Compound, Space group, System, experiment, Theory, Remark, Result
Hf4CN3, "P4/mmm, tetragonal", -, -, r²SCAN, -, E_form -1.7 eV per atom
CrBa2TeO6, "Fm-3m, cubic", -, -, LDA, -, density of electronic states g(E) within roughly 0.2 eV on either side of the Fermi level 0.351 states/eV per atom; spin polarization around the Fermi energy 46.52 %; max. atomic spin moment ms 2.951 Bohr magnetons
Zr2Ta2SiGe, Imma, -, -, PBEsol, -, density of electronic states g(E) within roughly 0.4 eV on either side of the Fermi level 0.417 states/eV per atom
Ru2B, "Pnnm, orthorhombic", -, -, r²SCAN, -, density of electronic states g(E) within roughly 0.4 eV on either side of the Fermi level 0.867 states/eV per atom; highest zone-center phonon frequency of the computed cell 660.5 cm^-1
BiZnCu, "F-43m, cubic", using the CuSnBi cell parameters, -, LDA, -, softest optical mode frequency at q = 0 (negative if unstable) 21.36 cm^-1
MoWZr2, "P4mm, tetragonal", -, -, PET-OMat-S (machine-learned potential), -, elastic tensor component C44 51.41 GPa; Poisson's ratio (Voigt–Reuss–Hill average) 0.329; aggregate compressional wave velocity VP 4.453 km/s; isotropic aggregate VS 2.248 km/s; θD^el 280.4 K
Zr4HfS3Se7, "P3m1, trigonal", -, -, SevenNet-l3i5+D3(BJ) (machine-learned potential), without LO-TO splitting, highest-frequency Γ mode without LO–TO splitting 344 cm^-1
NiCo3, "Pm-3m, cubic", under 6 GPa, -, MEAM (force field), without LO-TO splitting, highest-frequency Γ mode without LO–TO splitting 298 cm^-1
RuNb3, "Immm, orthorhombic", -, -, WC, -, atomic volume 16 Å^3/atom
Ga5RuY, "P4/mmm, tetragonal", -, -, HSE06, -, atomic volume 18 Å^3/atom
GaCl2Br, "C2/m, monoclinic", under 3 GPa, -, r2SCAN+D3(BJ), -, distance from Br to its farthest first-shell neighbor 2.256 Å; ΔV/V0 -16.31 %
Sc2SbTe, "P4/mmm, tetragonal", -, -, HSE06, doubtful: it includes the strain energy of another functional's geometry, energy difference ΔE with respect to the R-3m phase 4.33 meV atom⁻¹
scheelite lanthanum niobate, -, "(001) plane strained biaxially by +1.6%, remaining dimensions unchanged", "LaNbO4 (C2/c): optical gap = 4.35 eV (from a fit that allows for excitons, at an unstated temperature, by diffuse reflectance, on a powder)", TM, -, calculated smallest valence-to-conduction band gap at the same k-point 4.263 eV
ZrGe (zirconium monogermanide), "Cmcm, orthorhombic", "(001) plane strained biaxially by +3%, remaining dimensions unchanged", -, r²SCAN, -, softest optical mode frequency at q = 0 (negative if unstable) 88.99 cm^-1
CoB (cobalt monoboride), "Pnma, orthorhombic", -, volume = 7.86 Å³/atom (diffraction), LDA, -, atomic volume 7 Å^3/atom
W2Zr3, "I4/mmm, tetragonal", -, -, PBEsol, -, atomic volume 19 Å^3/atom
Sr3Zn3BiAs2H3, R3, at 5 GPa, -, r²SCAN, -, softest optical mode frequency at q = 0 (negative if unstable) 77.27 cm^-1
Sn3Cu2La, "P6/mmm, hexagonal", -, -, PBEsol, -, elastic tensor component C44 2.54 GPa; Poisson's ratio (Voigt–Reuss–Hill average) 0.441
CaGe4O9, "C2, monoclinic", -0.5% biaxial strain parallel to (010), -, HSE06, -, calculated E_gap 5.2 eV
WMoNaK3O8, "P3m1, trigonal", -, -, r2SCAN+D3(BJ)-ATM, -, atomic volume 17 Å^3/atom
AlPd2, "Cmc21, orthorhombic", using the Au2Al cell parameters, -, LDA, -, density of electronic states g(E) within roughly 0.2 eV on either side of the Fermi level 0.363 states/eV per atom
ZnSc2, "Cmcm, orthorhombic", -, -, PBEsol, -, density of electronic states g(E) within roughly 0.2 eV on either side of the Fermi level 1.017 states/eV per atom; G_VRH 36.89 GPa; Young's modulus (Voigt–Reuss–Hill average) 94.21 GPa; Poisson's ratio (Voigt–Reuss–Hill average) 0.277; aggregate compressional wave velocity VP 5.240 km/s; isotropic aggregate VS 2.910 km/s
In2Cu, "I4/mcm, tetragonal", using the AuIn2 cell parameters, -, PBEsol, without LO-TO splitting, highest-frequency Γ mode without LO–TO splitting 121 cm^-1
CuAgC2, "C2/m, monoclinic", -, -, r²SCAN, -, atomic volume 12 Å^3/atom
Hg5Se3Te2, "R3m, rhombohedral", -, -, PBEsol, -, E_form -0.2 eV per atom
Ti2HfC3, "P-3m1, trigonal", -, -, HSE06, -, calculated E_gap 0.0 eV
CsAuF6, R-3m, -0.5% biaxial strain in the (0001) plane, "unstrained CsAuF6 (R-3): highest zone-centre phonon = 640 cm⁻¹ (powder, infrared absorption)", PBE0-1/3+SOC, without LO-TO splitting, highest-frequency Γ mode without LO–TO splitting 657 cm^-1
Cu2GeS3 (copper germanium sulfide), "Imm2, orthorhombic", uniaxial strain ε = -1.5% along [010], -, PBEsol, without LO-TO splitting, highest-frequency Γ mode without LO–TO splitting 393 cm^-1
ZnMg2O3, "P-6m2, hexagonal", -1% biaxial strain parallel to (0001), -, M06, -, calculated E_gap 4.5 eV
M-type lutetium tantalate, -, -0.8% biaxial strain parallel to (001), unstrained LuTaO4 (P2/c): volume = 11.92 Å³/atom (diffraction), r2SCAN+SOC, -, atomic volume 12 Å^3/atom
GaAlB2Sb3As, "Pm, monoclinic", -, -, r²SCAN, -, highest zone-center phonon frequency of the computed cell 568.7 cm^-1; ΔE_mix vs. Pm AlB3Sb3As and Pm AlGa3Sb3As 28.03 meV atom⁻¹
TaMoCo2, Pmmm, -, -, LDA, doubtful, mean Fermi velocity ⟨vF⟩ 3.624 10⁵ m/s